DFT results

DFT (r2SCAN) gives Mg2Zn4S5Te (P3) an energy of formation of -1.1 eV per atom.
DFT-LDA gives Ba3Si2Ge2 (Immm) an energy of formation of -0.6 eV per atom.
DFT (r2SCAN) gives HfV3Ga2C2 (P3m1) an energy of formation of -0.6 eV per atom.
DFT (r2SCAN) predicts that Ba2SnGeO6 (P4/mmm) has an energy of formation of -2.4 eV per atom.
optB88-vdW gives SnGe6Se3Te4 (R3m) (remark: doubtful: it includes the strain energy of another functional's geometry) an energy of formation of -0.2 eV per atom.
PET-OMAD-S (machine-learned potential) predicts that Ca2PN3 (Cmce) has an energy of formation of -1.3 eV per atom.
optB88-vdW predicts that CoMo2Si2 (C2/m) (remark: doubtful: it includes the strain energy of another functional's geometry) has an energy of formation of -0.2 eV per atom.
DFT (r2SCAN) gives D019 MoCo3 an energy of formation of 0.1 eV per atom. In experiments on it, the formation enthalpy is -21.2 kJ/mol, or -0.05493 eV/atom (298 K, solid-electrolyte emf data).
DFT (PBEsol) gives Mg3HgZn2S6 (P1) (ordered P1 structure with 47% unlike-atom pairs) an energy of formation of -1.0 eV per atom.
DFT (r2SCAN) predicts that Zn3PbCd6S2Te8 (P1) has an energy of formation of -0.6 eV per atom.
vdW-DF2 predicts that CH8N4O4S (P-1) (remark: doubtful: it includes the strain energy of another functional's geometry) has an energy of formation of -0.5 eV per atom.
DFT (r2SCAN) gives In3Al3As4Bi2 (Cm) an energy of formation of -0.3 eV per atom.
r2SCAN+SOC predicts that Cu3In (Pmmn) (remark: doubtful: it includes the strain energy of another functional's geometry) has an energy of formation of 0.0 eV per atom.
DFT (PBEsol) gives HfMnSe4 (C2/m) (remark: doubtful: it includes the strain energy of another functional's geometry) an energy of formation of -0.9 eV per atom.
RPA@PBEsol predicts that TaPtCoZn (F-43m) (remark: not the ground state; doubtful: it includes the strain energy of another functional's geometry) has an energy of formation of -0.4 eV per atom.
LAK predicts that SnPtS4 (P2/c) (remark: doubtful: it includes the strain energy of another functional's geometry) has an energy of formation of -0.5 eV per atom.